Simulation summary

compound; space group; case; method; remark; result; experiment
TiGeSi(0 0 1); C2/c; 6.5 Å film; WC; -; calculated band gap Eg 0.00 eV; -
HfSnSi₂O₈; I4̄m2; -; PBE; -; "calculated maximum bandgap in the neighbourhood of the Fermi energy 2.628 eV; calculated energy separation between the highest filled and lowest empty states 2.628 eV"; -
ordered In₀.₅Al₀.₅N(112̄0); P3m1; 5.0 Å film; HSE06@PBE; -; calculated band gap Eg 1.79 eV; In0.5Al0.5N (alloy, wurtzite, P63mc): optical gap = 2.56 eV (film, sputtered on sapphire, degenerate n-type 10^20-10^21 cm-3, Burstein-Moss shifted)
ordered GaSb₀.₀₆₂₅As₀.₉₃₇₅; I4̄3m; -; PBE; -; cell parameter a 11.59 angstrom; -
ordered Ge₁.₅Si₁.₅N₄; C2; Ge-site Al (site 1 of 2), 1 in 6; RPBE; -; "total magnetization of the cell 1 μB; largest on-site spin moment 0.130 μB"; -
SiGe₂N₄(0 1 0); P2₁/m; 7.6 Å film; PBE0@PBE; -; EA 4.09 eV; -
Cs2MoTlF6; Fm-3m; (110) surface, 6.8 Å film; PBE; -; surface energy per unit area 0.15 J/m2; -
TiTaGe₂; Amm2; -; PBEsol; -; volume 16.1 A^3/atom; -
CuSbPCl; P3m1; -; HSEsol; -; calculated band gap Eg 0.96 eV; -
CaMgC4; Cm; (010) surface, 5.5 Å film; PBE; -; surface energy per unit area 0.51 J/m2; -
Pd₃P₂S₈; P3̄m1; 2D form, 3 layers; PBE+D3(BJ); -; effective mass of electrons 1.78 m₀; -
TiMoSi₄(1 1 0); F222; 6.1 Å film; r2SCAN; -; E_vac − EF 4.30 eV; -
RbKTc2O8; I-4; -; WC; -; effective mass of electrons 2.52 m₀; -
Ge₂Bi₂S₅; Cm; -; WC; -; calculated band gap Eg 0.54 eV; -
GaAl₅N₆; P3m1; neutral antisite Al on the Ga sublattice, 48-atom cell; PBEsol; -; "mean radial shift ⟨Δr⟩ of the defect's first neighbours (negative if inward) -0.044 angstrom; maximum host-atom displacement Δr_max 0.051 angstrom"; -
ordered ZnSe₀.₄Te₀.₆; R3m; -; PBEsol+U; -; hole conductivity effective mass (directional harmonic mean) 0.254 m₀; -
MnGeO₃ ilmenite; -; Ge-site In, 1 in 8; SCAN; -; "total magnetization of the cell 1 μB; largest on-site spin moment 4.399 μB"; -
W₃Mo₄; R3m; W-site Ta (next to 4 Mo and 4 W), 1 in 12; PBE; -; N(E) within ~0.4 eV of EF 0.534 states/eV per atom; -
K₂HCl(112̄0); R3̄m; 8.6 Å film; r2SCAN; -; EA 0.59 eV; -
GeSb₂Te₄; R3m; -; LDA; -; "calculated maximum bandgap in the neighbourhood of the Fermi energy 0.221 eV; calculated energy separation between the highest filled and lowest empty states 0.221 eV"; -
HfC; -; (001) film, about 12 Å thick, with Nb for the outermost Hf; PBEsol; -; N(E) within ~0.2 eV of EF 0.168 states/eV per atom; -
ordered GaTe₀.₅S₀.₅; -; 2D form; PBE+D4; doubtful; EA 4.13 eV; -
Ta₂O₅(0 1 0); Cmmm; 19.7 Å film; WC; -; VBM depth below vacuum 5.67 eV; -
pyrite-type SiP2; Pa-3; -; PBEsol; -; volume 15.4 A^3/atom; volume = 15.36 Å³/atom (diffraction)